First-principles data

According to MACE-MPA-0+D3(BJ) (machine-learned potential), AlO (space group P41212) (on the lattice of GaO) has a shear modulus (VRH average) of 38.83 GPa, a Young's modulus (Voigt–Reuss–Hill average) of 100.6 GPa, a C11 of 102.0 GPa, a C12 of 67.14 GPa, a C13 of 62.94 GPa and a C33 of 161.6 GPa.
At the PET-OMat-S (machine-learned potential) level, RhCo3 (space group Imm2) shows a shear modulus (VRH average) of 91.61 GPa, a Young's modulus (Voigt–Reuss–Hill average) of 225.1 GPa, a Poisson's ratio νH in the Hill approximation of 0.229, a polycrystalline P-wave velocity of 5.149 km s⁻¹, a polycrystalline transverse sound velocity of 3.054 km s⁻¹ and a θD^el of 442.0 K.
At the r2SCAN meta-GGA level, Li2HgSiS2Se2 (space group Fmm2) shows a shear modulus (VRH average) of 18.16 GPa, a Young's modulus (Voigt–Reuss–Hill average) of 47.38 GPa, a Poisson's ratio νH in the Hill approximation of 0.305, a polycrystalline P-wave velocity of 3.865 km s⁻¹ and a polycrystalline transverse sound velocity of 2.049 km s⁻¹.
According to PET-OMat-S (machine-learned potential), Tl4Sb3PS4 (space group Cm) has a shear modulus (VRH average) of 4.70 GPa, a Young's modulus (Voigt–Reuss–Hill average) of 12.94 GPa, a Poisson's ratio νH in the Hill approximation of 0.376, a polycrystalline P-wave velocity of 1.961 km s⁻¹, a polycrystalline transverse sound velocity of 0.875 km s⁻¹ and a θD^el of 94.35 K.
According to MACE-MPA-0+D3(BJ) (machine-learned potential), ZnGe2O5 (space group P-1) has a shear modulus (VRH average) of 52.35 GPa, a Young's modulus (Voigt–Reuss–Hill average) of 132.3 GPa, a Poisson's ratio νH in the Hill approximation of 0.264, a polycrystalline P-wave velocity of 5.386 km s⁻¹, a polycrystalline transverse sound velocity of 3.051 km s⁻¹ and a θD^el of 458.0 K.
At the SevenNet-0 (machine-learned potential) level, TiWO5 (space group C2/c) shows a shear modulus (VRH average) of 28.78 GPa, a Young's modulus (Voigt–Reuss–Hill average) of 72.70 GPa, a Poisson's ratio νH in the Hill approximation of 0.263, a polycrystalline P-wave velocity of 4.301 km s⁻¹, a polycrystalline transverse sound velocity of 2.439 km s⁻¹ and a θD^el of 325.4 K.
At the r2SCAN+D3(BJ) level, orthorhombic chromous iodide shows a shear modulus (VRH average) of 10.06 GPa, a Young's modulus (Voigt–Reuss–Hill average) of 25.16 GPa, a max. atomic spin moment ms of 3.845 μB and a Poisson's ratio νH in the Hill approximation of 0.251. In the lab, it shows an ordered moment of 2.95 μB (for Cr, 8 K, time-of-flight neutron powder diffraction).
According to PET-OMat-S (machine-learned potential), IrAuCu4 (space group Pmmm) has a shear modulus (VRH average) of 44.80 GPa, a Young's modulus (Voigt–Reuss–Hill average) of 123.0 GPa, a Poisson's ratio νH in the Hill approximation of 0.373, a polycrystalline P-wave velocity of 4.087 km s⁻¹, a polycrystalline transverse sound velocity of 1.838 km s⁻¹ and a θD^el of 259.7 K.
According to PET-OMAD-S (machine-learned potential), Li3MgCd4 (space group P-4m2) has a shear modulus (VRH average) of 20.97 GPa, a Young's modulus (Voigt–Reuss–Hill average) of 54.49 GPa, a C11 of 91.08 GPa, a C12 of 3.06 GPa, a C13 of 41.51 GPa and a C33 of 52.61 GPa.
According to MACE-MPA-0 (machine-learned potential), rock salt lead monotelluride has a shear modulus (VRH average) of 20.38 GPa, a Young's modulus (Voigt–Reuss–Hill average) of 51.97 GPa, a C11 of 91.39 GPa, a C12 of 12.10 GPa, a C44 of 12.61 GPa and a Poisson's ratio νH in the Hill approximation of 0.275. Experimentally, it has a shear modulus of 22 GPa (cubic, 293 K, polycrystal average from single-crystal data), a Young's modulus of 58 GPa, a C11 of 105.3 GPa (single crystal, 300 K), a C12 of 7.7 GPa (300 K), a C44 of 13.44 GPa (303.2 K, measured by Houston et al.) and a Poisson's ratio of 0.27 (cubic, polycrystal, 293 K).
According to PET-OMat-S (machine-learned potential), V9Ir (space group C2/m) has a shear modulus (VRH average) of 52.29 GPa, a Young's modulus (Voigt–Reuss–Hill average) of 144.1 GPa, a Poisson's ratio νH in the Hill approximation of 0.378, a polycrystalline P-wave velocity of 5.751 km s⁻¹, a polycrystalline transverse sound velocity of 2.550 km s⁻¹ and a θD^el of 360.4 K.
According to SevenNet-0 (machine-learned potential), NaAgSe (space group Cmme) (remark: doubtful: it relaxed to a cell whose proportions differ from the given one's by over 8%) has a shear modulus (VRH average) of 4.98 GPa, a Young's modulus (Voigt–Reuss–Hill average) of 13.85 GPa, a Poisson's ratio νH in the Hill approximation of 0.391, a polycrystalline P-wave velocity of 2.606 km s⁻¹, a polycrystalline transverse sound velocity of 1.104 km s⁻¹ and a θD^el of 121.8 K.
According to r2SCAN meta-GGA, HgCd2S2Se (space group P3m1) has a shear modulus (VRH average) of 15.62 GPa, a Young's modulus (Voigt–Reuss–Hill average) of 42.94 GPa, a C11 of 83.45 GPa, a C12 of 46.00 GPa and a C13 of 41.37 GPa.
According to PET-OMat-S (machine-learned potential), TiTa2Mo (space group Immm) has a shear modulus (VRH average) of 46.96 GPa, a Young's modulus (Voigt–Reuss–Hill average) of 129.1 GPa, a Poisson's ratio νH in the Hill approximation of 0.374, a polycrystalline P-wave velocity of 4.390 km s⁻¹, a polycrystalline transverse sound velocity of 1.968 km s⁻¹ and a θD^el of 255.4 K.
According to MACE-MPA-0 (machine-learned potential), Ru2CoNiAl4 (space group P4mm) has a shear modulus (VRH average) of 106.5 GPa, a Young's modulus (Voigt–Reuss–Hill average) of 267.6 GPa, a C11 of 303.2 GPa, a C12 of 124.9 GPa, a C13 of 116.3 GPa and a C33 of 327.1 GPa.
At the PET-MAD-S 1.6 (machine-learned potential) level, Cu2GaBSe4 (space group Ama2) shows a shear modulus (VRH average) of 34.50 GPa, a Young's modulus (Voigt–Reuss–Hill average) of 89.41 GPa, a Poisson's ratio νH in the Hill approximation of 0.296, a polycrystalline P-wave velocity of 4.613 km s⁻¹, a polycrystalline transverse sound velocity of 2.483 km s⁻¹ and a θD^el of 307.0 K.
At the rVV10 level, Sb4Te2S (space group R-3m) shows a shear modulus (VRH average) of 18.92 GPa, a Young's modulus (Voigt–Reuss–Hill average) of 48.23 GPa, a C11 of 75.83 GPa, a C12 of 25.17 GPa, a C13 of 26.13 GPa and a C33 of 36.22 GPa.
At the PET-OMat-S (machine-learned potential) level, MnWCr10 (space group P-1) shows a shear modulus (VRH average) of 113.9 GPa, a Young's modulus (Voigt–Reuss–Hill average) of 287.0 GPa, a Poisson's ratio νH in the Hill approximation of 0.260, a polycrystalline P-wave velocity of 6.327 km s⁻¹, a polycrystalline transverse sound velocity of 3.603 km s⁻¹ and a θD^el of 521.3 K.
At the PET-OMat-S+D3(BJ) (machine-learned potential) level, CdZn3Se2Te2 (space group Pmm2) shows a shear modulus (VRH average) of 20.99 GPa, a Young's modulus (Voigt–Reuss–Hill average) of 55.49 GPa, a Poisson's ratio νH in the Hill approximation of 0.321, a polycrystalline P-wave velocity of 3.780 km s⁻¹, a polycrystalline transverse sound velocity of 1.939 km s⁻¹ and a θD^el of 216.0 K.
According to PET-OMat-S (machine-learned potential), Ti2Co8Zn3InGa2 (space group I4/mmm) has a shear modulus (VRH average) of 73.81 GPa, a Young's modulus (Voigt–Reuss–Hill average) of 192.8 GPa, a C11 of 232.3 GPa, a C12 of 127.3 GPa, a C13 of 136.0 GPa and a C33 of 225.7 GPa.
According to PET-OMat-S (machine-learned potential), In4P2NSb (space group Pmm2) has a shear modulus (VRH average) of 27.43 GPa, a Young's modulus (Voigt–Reuss–Hill average) of 70.84 GPa, a Poisson's ratio νH in the Hill approximation of 0.291, an empirical-model Hv of 4.143 GPa, a polycrystalline P-wave velocity of 4.158 km s⁻¹ and a polycrystalline transverse sound velocity of 2.258 km s⁻¹.
According to PET-MAD-S 1.6 (machine-learned potential), Sn6Ge5Pb (space group P3m1) has a shear modulus (VRH average) of 21.14 GPa, a Young's modulus (Voigt–Reuss–Hill average) of 55.03 GPa, a C11 of 73.08 GPa, a C12 of 31.63 GPa, a C13 of 29.18 GPa and a C33 of 91.92 GPa.
At the DFT (PBEsol) level, Cs2MnI6 (space group Fm-3m) shows a shear modulus (VRH average) of 5.30 GPa, a Young's modulus (Voigt–Reuss–Hill average) of 13.83 GPa, a C11 of 15.38 GPa, a C12 of 9.91 GPa, a C44 of 8.24 GPa and a max. atomic spin moment ms of 3.256 μB.
At the rVV10 level, C5H8Cl8Nb2O5 (space group P2_1/c) shows a shear modulus (VRH average) of 5.21 GPa, a Young's modulus (Voigt–Reuss–Hill average) of 13.72 GPa and a Poisson's ratio νH in the Hill approximation of 0.316.
According to MACE-MPA-0 (machine-learned potential), Ti2CrN3 (space group I4/mmm) has a shear modulus (VRH average) of 124.0 GPa, a Young's modulus (Voigt–Reuss–Hill average) of 318.2 GPa, a C11 of 449.8 GPa, a C12 of 216.8 GPa, a C13 of 110.7 GPa and a C33 of 438.3 GPa.
At the PET-OMat-S (machine-learned potential) level, Pt4AuCu5 (space group P4/mmm) shows a shear modulus (VRH average) of 52.16 GPa, a Young's modulus (Voigt–Reuss–Hill average) of 142.4 GPa, a C11 of 269.8 GPa, a C12 of 116.8 GPa, a C13 of 158.6 GPa and a C33 of 188.4 GPa.
According to SevenNet-l3i5 (machine-learned potential), Mn4FeAl2O (space group P-3m1) (remark: doubtful: it relaxed to a cell whose proportions differ from the given one's by over 8%) has a shear modulus (VRH average) of 71.70 GPa, a Young's modulus (Voigt–Reuss–Hill average) of 186.5 GPa, a C11 of 285.8 GPa, a C12 of 137.6 GPa, a C13 of 94.51 GPa and a C33 of 208.8 GPa.
At the PET-MAD-S 1.6 (machine-learned potential) level, ScTa2In3 (space group Cmmm) shows a shear modulus (VRH average) of 35.57 GPa, a Young's modulus (Voigt–Reuss–Hill average) of 94.97 GPa, a Poisson's ratio νH in the Hill approximation of 0.335, a polycrystalline P-wave velocity of 3.743 km s⁻¹, a polycrystalline transverse sound velocity of 1.865 km s⁻¹ and a θD^el of 228.3 K.
According to DFT (PBEsol), Ga2Al5As4Bi3 (space group R3m) has a shear modulus (VRH average) of 28.08 GPa, a Young's modulus (Voigt–Reuss–Hill average) of 71.99 GPa, a C11 of 96.28 GPa, a C12 of 37.35 GPa, a C13 of 30.10 GPa and a C33 of 107.9 GPa.
At the PET-OMat-S (machine-learned potential) level, KYZnCl6 (space group P312) shows a shear modulus (VRH average) of 6.29 GPa, a Young's modulus (Voigt–Reuss–Hill average) of 16.65 GPa, a C11 of 35.05 GPa, a C12 of 17.92 GPa, a C13 of 9.87 GPa and a C33 of 14.64 GPa.
At the Stillinger-Weber (force field) level, Cd3HgS3Se (space group Amm2) shows a shear modulus (VRH average) of 34.13 GPa, a Young's modulus (Voigt–Reuss–Hill average) of 86.24 GPa, a Poisson's ratio νH in the Hill approximation of 0.264, a polycrystalline P-wave velocity of 4.286 km s⁻¹, a polycrystalline transverse sound velocity of 2.429 km s⁻¹ and a θD^el of 272.9 K.
According to PET-OMAD-S (machine-learned potential), B6As5Sb (space group Cm) has a shear modulus (VRH average) of 96.72 GPa, a Young's modulus (Voigt–Reuss–Hill average) of 231.3 GPa, a Poisson's ratio νH in the Hill approximation of 0.196, an empirical-model Hv of 14.60 GPa, a polycrystalline P-wave velocity of 6.859 km s⁻¹ and a polycrystalline transverse sound velocity of 4.220 km s⁻¹.